Computed values

At the PET-OMAD-S (machine-learned potential) level, lithium niobite (LiNbO$_2$) shows an average volume per atom of 9.4 Å^3/atom. Experimentally, LiNbO2 (P63/mmc) has a volume of 9.66 Å³/atom (diffraction). At the B3LYP level, zinc-blende Si$_{0.5}$Ge$_{0.5}$ (F$\bar{4}$3m) (-2.4% (001) biaxial strain) shows a calculated lowest direct bandgap of 3.241 eV. At the DFT (PBEsol) level, NaNSiO (R3m) shows a wavenumber of the lowest-lying optical phonon at the Brillouin zone centre (negative if imaginary) of -53.21 cm-1. At the Stillinger-Weber (force field) level, ordered ZnTe$_{0.5}$Se$_{0.5}$ (P$\bar{4}$m2) shows an excess enthalpy over a mechanical mixture of F$\bar{4}$3m ZnSe and F$\bar{4}$3m ZnTe of 16.90 meV/atom. At the GW (G0W0 from PBE) level, zinc-blende beryllium selenide (pressurized to 12 GPa) shows a calculated energy gap of 3.40 eV. Experimentally, BeSe (F-43m) at ambient pressure has a band gap of 4.0 eV. At the DFT (PBEsol) level, Al$_2$ScN$_3$ (P3m1) (at the lattice parameters of GaAl$_2$N$_3$) shows a nearest-neighbor distance averaged over all atoms of 1.870 Å and a Sc-site bond length averaged over the 4 nearest neighbours of 1.993 Å. According to DFT (r2SCAN), Pd (palladium) (+1.2% [001] uniaxial strain) has a resistivity–mean free path product in the basal plane of 4.486 10⁻¹⁶ Ω m², a (ρλ)_c of 4.464 10⁻¹⁶ Ω m², an E$_{strain}$ of 0.437 meV/atom and a stress along the uniaxial loading direction (positive for tension) of 0.832 GPa. According to DFT (r2SCAN), NaSbF6 (Fm-3m) (+3% uniaxial strain along [111], other dimensions held) has an E$_{strain}$ of 0.651 meV/atom and a stress along the uniaxial loading direction (positive for tension) of 0.939 GPa.